Computed values

Task: estimate the PBEsol+U result for K1 La1 O6 Ti2 (space group Amm2, No. 38) (under uniaxial strain of +2% in the [001] direction).
Answer: theoretical smallest direct gap 2.957 eV

Q: What does RPBE+D3 give for defect chalcopyrite CdAl₂Te₄ (space group I-4, No. 82) (under biaxial strain of +1.5% in the (001) plane)?
A: The theoretical smallest direct gap is 1.910 eV.

Task: estimate the HSE result for Al3 Ga1 O6 (space group R3, No. 146) (shear strain of +4.5% between the [1-100] and [11-20] directions).
Answer: theoretical smallest direct gap 6.333 eV
Measurements on Al3 Ga1 O6 (alloy, R-3c) find a band gap of 7.88 eV (film, XPS energy-loss onset).

Task: estimate the HSE06@PBE result for AgI (space group Fm-3m) (-0.8% biaxial strain in the (001) plane).
Answer: theoretical smallest direct gap 3.585 eV
In the lab, unstrained AgI (P63mc) shows a band gap of 2.8 eV.

Q: What does GW (G0W0@PBE) give for cubic Mg₂Si?
A: The theoretical smallest direct gap is 2.438 eV.
In experiments on it, the smallest direct gap is 2.17 eV (roughly, at 77 K, by reflectivity).

Task: estimate the HSE result for K2 Nb1 O6 Ta1 (space group Fm-3m, No. 225).
Answer: theoretical smallest direct gap 3.100 eV

Q: What does GGA-PBE give for O6 Pb2 Ti1 Zr1 (space group I4mm, No. 107) (under biaxial strain of -1.6% in the (001) plane)?
A: The theoretical smallest direct gap is 2.858 eV.

Task: estimate the LDA result for Al3 As2 Sb1 (space group P3m1, No. 156).
Answer: theoretical smallest direct gap 0.380 eV